Calculated properties

| Formula | Space group | Case | measured | Theory | Remark | Result |
|---|---|---|---|---|---|---|
| HfZrGe2O8 | Cm, no. 8 | - | - | RPBE | - | effective mass of electrons 0.59 mₑ |
| CsLi6BiO6 | R-3m, no. 166 | - | - | MACE-MPA-0 (machine-learned potential) | - | shear modulus (VRH average) 55.00 GPa; Hill-averaged Young's modulus 135.9 GPa; c11 161.9 GPa; c12 57.62 GPa; c13 36.92 GPa; c33 185.0 GPa |
| zinc-blende SiC | - | - | volume = 10.35 Å³/atom (diffraction) | DFT (PBEsol) | - | average volume per atom 10 Å³ per atom |
| Ca3SiSe | Imma | -3% biaxial strain in the (001) plane | - | DFT (r2SCAN) | - | calculated lowest direct band-gap energy E_dir 0.524 eV |
| PdAgCuIn | P3m1, no. 156 | - | - | PET-OMAD-S (machine-learned potential) | without LO-TO splitting | highest Γ-point phonon frequency 214 cm^-1 |
| Ti3IrSi4 | Pm, no. 6 | uniaxial strain ∥ [001]: -1% | - | DFT (PBEsol) | - | average volume per atom 14 Å³ per atom |
| Ge8Si7C | Cm, no. 8 | uniaxial strain ∥ [001]: -1.6% | - | GFN1-xTB (tight binding) | - | elastic strain energy 1.931 meV atom⁻¹; applied uniaxial stress (σ > 0 for tension) -1.760 GPa |
| GeSi3 | P3m1 | -3% biaxial strain in the (0001) plane | - | Tersoff (force field) | - | frequency of the lowest Γ-point optical mode (negative values denote imaginary frequencies) 151.3 cm^-1 |
| Co3Fe | Pm-3m, no. 221 | - | - | DFT (PBEsol) | - | average volume per atom 11 Å³ per atom |
| PtS2 | - | 2D sheet | - | rSCAN | - | ionization potential (IP) 6.7 eV |
| Sr2ZrSnO6 | P4/mcc | - | - | DFT (r2SCAN) | - | crystallographic density Dx 5.853 g/cm³; mean NN distance 2.176 Å; cell parameter a 5.730 Å; lattice constant c 8.315 Å |
| Cd2SeTe | R3m, no. 160 | - | - | DFT (LDA) | - | shear modulus (VRH average) 15.35 GPa; Hill-averaged Young's modulus 41.75 GPa; c11 74.40 GPa; c12 39.13 GPa; c13 35.09 GPa; c33 79.19 GPa |
| ZrMoN2 | P-6m2, no. 187 | +1.5% [1-100]/[11-20] shear strain | - | DFT (PBEsol) | - | mean NN distance 2.172 Å; shortest Mo–neighbor distance in the first coordination shell 2.135 Å; maximum first-shell bond length around molybdenum 2.149 Å |
| In2PtBi2 | C2/c | +3.6% biaxial strain in the (001) plane, other dimensions held | - | DFT (PBE) | - | elastic strain energy 23.22 meV atom⁻¹; average of the two in-plane principal stresses (tension taken as positive) 3.576 GPa |
| SnSi7C8 | R3m, no. 160 | +2.4% [0001]/[1-100] shear strain | - | revTPSS | - | mh* (harmonic average over directions) 0.595 mₑ |
| InGaPAs | R3m, no. 160 | - | - | GFN1-xTB (tight binding) | without LO-TO splitting | highest Γ-point phonon frequency 318 cm^-1 |